ScHf3C4 (P2/c, No. 13)
functional: r2SCAN
Sc 3d orbital occupancy per atom: 1.8
Hf 5d orbital occupancy per atom: 2.8
C 2p orbital occupancy per atom: 3.3
barycentre of the filled part of the C 2p band referenced to the Fermi energy: -2.11 eV

LaMnAuGe2 (I-4m2)
functional: r2SCAN
reflection dip wavelength λ_dip: 660 nm
reflectance R(λ_dip): 45 %

Sr3In7Ga2 (Cmmm, No. 65)
functional: r2SCAN
plasma frequency: 4.19 eV
root-mean-square Fermi velocity: 6.67 ×10⁵ m/s
product of electrical resistivity ρ and carrier mean free path λ: 20.0 ×10⁻¹⁶ Ω m²
minimum plasma energy ħω_p: 3.29 eV
largest intraband plasma frequency: 4.59 eV
resistivity scaling figure of merit ρλ for the best axis: 16.5 ×10⁻¹⁶ Ω m²

Ba2Au3ZnGe4 (P-4m2)
functional: r2SCAN
spectral extent of optical hyperbolicity: 0.00 eV
average interband ε₂ between 800 and 2500 nm: 26

LiHoO2 (P21/c)
functional: r2SCAN
elastic stiffness constant C44: 60.3 GPa
elastic stiffness constant C55: 63.6 GPa
elastic stiffness constant C66: 52.8 GPa
elastic stiffness constant C15: 39.3 GPa
elastic stiffness constant C25: 3.1 GPa
elastic stiffness constant C35: 26.7 GPa

Ni3Pt2Zn4 (C2/m, No. 12)
functional: r2SCAN
D(EF): 0.47 per eV per atom

SrMgAg2Ge (Imm2, No. 44)
functional: r2SCAN
lightness in the CIE L*a*b* color space: 77
CIELAB red-green coordinate a*: -1
colour coordinate b*: -5
chroma (C*ab): 5

orthorhombic perovskite CsPbCl3
functional: r²SCAN+rVV10
calculated VBM–CBM gap: 2.73 eV

α-NiS
functional: HSE06
calculated VBM–CBM gap: 2.16 eV
lab value: band gap = 0.15 eV (hexagonal NiAs-type, low-temperature phase, single crystal, optical reflectivity)

La5Si2Sb (I4/mcm, No. 140)
functional: r2SCAN
modulus of rigidity: 24.9 GPa
Young modulus: 64.4 GPa
Poisson ratio: 0.29
crystallographic density Dx: 5.99 g cm⁻³
bulk modulus of elasticity: 50.1 GPa
AU: 0.35

C22H12S4 (P-1, No. 2)
functional: r²SCAN+rVV10
mean Bader charge on carbon atoms: -0.08 e
mean Bader charge on hydrogen atoms: 0.06 e
mean Bader charge on sulfur atoms: 0.26 e

SrY(BO3)2 (R-3)
functional: r2SCAN
nearest-neighbour bond length d(B–O): 1.37 Å
nearest-neighbour bond length d(Y–O): 2.26 Å
nearest-neighbour bond length d(Sr–O): 2.54 Å